{"compound": "InGaP2", "space_group": "P3m1", "system": "-1.2% biaxial strain in the (0001) plane", "experimental value": "unstrained InGaP2 (alloy, F-43m): highest zone-centre phonon = 372 cm⁻¹ (infrared transmission)", "method": "r2SCAN meta-GGA", "remark": "without LO-TO splitting", "maximum zone-center phonon frequency (no LO-TO splitting) [cm⁻¹]": 364}
{"compound": "orthorhombic ordered CrHf0.5Zr0.5N2", "space_group": "Cmmm", "system": "(001) plane strained biaxially by -1.5%", "method": "WC", "density of states within about 0.2 eV of the Fermi energy [states/eV per atom]": 0.351, "spin polarization near the Fermi level [%]": 13.44, "maximum local spin moment [Bohr magnetons]": 2.572}